Within mBEEF, a neutral Cu interstitial defect in Hg2CdS2Se in C2 (24-atom supercell, referenced to the pure elements) (remark: doubtful: it includes the strain energy of another functional's geometry) is found to have a defect formation energy of 1.48 eV. Pt substituting for Ge in LiNbO3-type ZnGeO3 in R3c (1 in 8) was studied in TASK, where its theoretical largest spacing between adjacent energy levels near the Fermi level equals 2.977 eV and its theoretical HOMO-LUMO gap equals 2.977 eV. Within SevenNet-0 (machine-learned potential), Ti2LaSrO6 in P4/mmm is found to have a mean atomic volume of 12.4 Å3/atom. As measured, Al2Se3 (wurtzite, P63mc) has a band gap of 3.1 eV (298 K). dialuminum triselenide in P3m1 was studied in r²SCAN+D3(BJ), where its theoretical E_gap equals 1.81 eV. The (110) surface plane of RuTaTi4 in C2/m (11.6 Å slab) was studied in HSE06 (remark: doubtful: it includes the strain energy of another functional's geometry), where its surface energy γ equals 2.31 J m-2. In8P5As3 in Cm was studied in HSE06, where its E_f equals -0.34 eV/atom. The (001) surface plane of IrScO4 in P21/c (7.0 Å slab) was studied in WC (remark: doubtful: it includes the strain energy of another functional's geometry), where its surface energy γ equals 1.41 J m-2. Te-site Se in Hf2Te3 in R-3 (1/18 substitution) was studied in r2SCAN, where its density of electronic states g(E) within roughly 0.4 eV on either side of the Fermi level equals 0.447 states/eV per atom. Experimentally, ZnCd5O6 (alloy, Fm-3m) has a band gap of 1.09 eV (film, ARPES). Within HISS, the (010) surface plane of ZnCd5O6 in C2/m (14.7 Å slab) is found to have a theoretical E_gap of 1.46 eV. MgPd2Y3 in P4/mmm was studied in HSE06, where its theoretical E_gap equals 0.00 eV. Within r²SCAN+SOC, the (11-20) surface plane of Cu2CaAs2 in P-3m1 (6.0 Å slab) (remark: doubtful: it includes the strain energy of another functional's geometry) is found to have a surface energy γ of 0.81 J m-2. A (001) slab of InAg5Au6 (t_film ≈ 12 Å, surface ∥ parent {110}_tet, Pd replacing the outermost Au) was studied in HSE06, where its WF equals 4.39 eV.